When the (001) surface of BaSi in Cmcm (22.5 Å film) is calculated with rSCAN, the theoretical band gap is 0.00 eV.
We ran GGA-PBEsol on the (010) surface of PtNiGe2 in P21/m (3.6 Å film) and found that its ⟨d_NN⟩ is 2.411 angstrom, its geometric slab thickness excluding atomic radii is 2.725 angstrom and its closest atom–atom distance is 2.380 angstrom.
We ran PBE0@PBE on a sheet of InGaS2 in R3m (2 layers) (remark: doubtful) and found that its E_vac − E_VBM is 6.51 eV.
When Si substituting for As (next to 4 In) in In5AlP4As2 in P3m1 (1 in 8) is calculated with HSE06+D3(BJ), the theoretical width of the largest electronic gap close to E_F is 0.853 eV and the theoretical electronic gap between occupied and empty levels is 0.000 eV.
When orthorhombic NbMoSe4 in Pmma, No. 51 is calculated with PBE+D3(BJ), the lowest zone-centre optic mode frequency (negative when imaginary) is 24.73 cm⁻¹.
We ran GGA-PBE on monoclinic Pt2GeSi in P21/m, No. 11 and found that its lattice parameter a is 5.733 angstrom, its unit-cell edge length b is 3.686 angstrom, its length of lattice vector c is 6.114 angstrom, its mass per unit volume is 12.62 g/cc, its ⟨d_NN⟩ is 2.459 angstrom and its angle between the a and c axes of the conventional cell is 90.34 °.
When monoclinic LaY3O6 (010) in Cm, No. 8 (t_film = 3.7 Å) is calculated with GGA-PBEsol, the E_vac − E_VBM is 4.67 eV.
We ran SevenNet-0 (machine-learned potential) on InBi2GaO6 in R3 and found that its volume is 13.8 Å³/atom.
We ran GGA-PBEsol on the (001) surface of rock-salt NbC in Fm-3m (6.7 Å film) (remark: doubtful: it includes the strain energy of another functional's geometry) and found that its surface energy σ is 1.65 J m-2. As measured, NbC (Fm-3m) has a mean surface energy of 2.35 J/m².
We ran GGA-PBEsol on orthorhombic Co2Ni3 in Immm, No. 71 and found that its net magnetization is 1.02 Bohr magnetons per atom.
When tetragonal Cu2TlTe2 (100) in I4/mmm, No. 139 (t_film = 3.9 Å) is calculated with GGA-PBEsol, the ⟨d_NN⟩ is 2.591 angstrom, the geometric slab thickness excluding atomic radii is 2.025 angstrom and the closest atom–atom distance is 2.321 angstrom.
When orthorhombic thallium lead iodide (110) in Cmcm, No. 63 (t_film = 17.5 Å) is calculated with r2SCAN+rVV10 (remark: doubtful: it includes the strain energy of another functional's geometry), the surface energy σ is 0.27 J m-2.
When a neutral missing oxygen atom in hexagonal lithium peroxide in P63/mmc, No. 194 (32 atoms per supercell) is calculated with HSE06@PBE, the theoretical width of the largest electronic gap close to E_F is 4.482 eV and the theoretical electronic gap between occupied and empty levels is 4.482 eV. Experimentally, undoped LiO (P63/mmc) has an optical gap of 3.0 eV (powder, 295 K, UV/Vis diffuse reflectance).
We ran GGA-PBEsol on a neutral missing tantalum atom (site 1 of 3) in monoclinic Ta4As3P in C2, No. 5 (32-atom cell, chemical potentials of the pure elements) (remark: doubtful: it includes the strain energy of another functional's geometry) and found that its formation enthalpy is 3.56 eV.
We ran DFT-LDA on trigonal Bi2Sb4Te5Se in P3m1, No. 156 (remark: doubtful: it includes the strain energy of another functional's geometry) and found that its ΔH_mix relative to Bi6Te5Se (P3m1) and Sb6Te5Se (P3m1) is 7.338 meV/atom.
When rhombohedral Pb5SSe2Te2 in R3m, No. 160 is calculated with DFT-LDA (remark: doubtful: it includes the strain energy of another functional's geometry), the heat of formation is -0.46 eV per atom.
We ran GGA-PBEsol on trigonal MgHgZnTe3 in P3m1, No. 156 and found that its lattice parameter a is 4.477 angstrom and its length of lattice vector c is 11.04 angstrom.
When trigonal Ti2ZrCN2 (11-20) in P3m1, No. 156 (t_film = 7.7 Å) is calculated with DFT-LDA, the average DOS within approximately ±0.2 eV of the Fermi level is 0.373 states/eV per atom.
When a sheet of GeBiSbSe4 in R3m (1 layer) is calculated with rev-vdW-DF2, the ⟨d_NN⟩ is 2.806 angstrom, the thickness t measured between outermost atomic centres is 10.61 angstrom and the lattice parameter a is 4.029 angstrom.
When orthorhombic PtNiAl2 (100) in Pmn21, No. 31 (t_film = 8.3 Å) is calculated with LDA (VWN) (remark: doubtful: it includes the strain energy of another functional's geometry), the surface energy σ is 2.01 J m-2.
We ran r²SCAN on a neutral Zn vacancy (4-fold site) in Zn2Sn3O8 in P63mc (26-atom cell) and found that its mean outward NN displacement Δr around the defect is 0.124 angstrom and its largest displacement of a host atom is 0.165 angstrom.
When the neutral hydrogen interstitial in trigonal indium arsenide in P3m1, No. 156 (+2% biaxial (0001) strain, 36-atom supercell, In-rich conditions) is calculated with MACE-MPA-0 (machine-learned potential), the formation enthalpy is 1.18 eV.
We ran DFT-LDA on an atomically thin sheet of 3R-molybdenum ditelluride (3-layer slab) (remark: doubtful) and found that its electron affinity χ is 4.15 eV. In the lab, MoTe2 (P63/mmc) shows an electron affinity of 4.14 eV (film, 5.6 nm, UPS valence edge combined with the Tauc gap).
We ran GGA-PBEsol on B2 iron rhodium (110) in Pm-3m, No. 221 (t_film = 8.4 Å) and found that its surface energy σ is 2.21 J m-2.
We ran DFT-LDA on the (11-20) surface of SnCdTe2 in R-3m (6.5 Å film) and found that its surface energy σ is 0.52 J m-2.
We ran GGA-PBE on a neutral Ge-on-Si antisite (site 2 of 2) in GeSi3O8 in Immm (36-atom cell, from the pure elements) (remark: doubtful) and found that its formation enthalpy is 3.22 eV.
When a (311)-oriented film of aluminum (about 11 Å thick, with titanium in place of the outermost aluminum) is calculated with GGA-PBEsol, the net magnetization is 0.21 Bohr magnetons per atom.
When hexagonal TiMoGe2 in P-6m2, No. 187 is calculated with GGA-PBE, the lowest zone-centre optic mode frequency (negative when imaginary) is 115.8 cm⁻¹.
When orthorhombic TiPdSi2 (010) in Pmc21, No. 26 (t_film = 14.3 Å) is calculated with GGA-PBEsol, the work function is 4.72 eV.
We ran GGA-PBEsol on the (11-20) surface of BaSi2 in P6/mmm (6.2 Å film) and found that its work function is 3.28 eV.
We ran GGA-PBEsol on orthorhombic CoNiB in Fmmm, No. 69 (subjected to -2.4% equibiaxial strain parallel to (100), a {001} plane of the underlying tetragonal lattice) and found that its lattice parameter a is 4.244 angstrom, its unit-cell edge length b is 6.768 angstrom and its length of lattice vector c is 6.819 angstrom.
We ran DFT-LDA on orthorhombic Hg2Zn3S4Se (010) in Imm2, No. 44 (t_film = 5.9 Å) and found that its surface energy σ is 0.53 J m-2.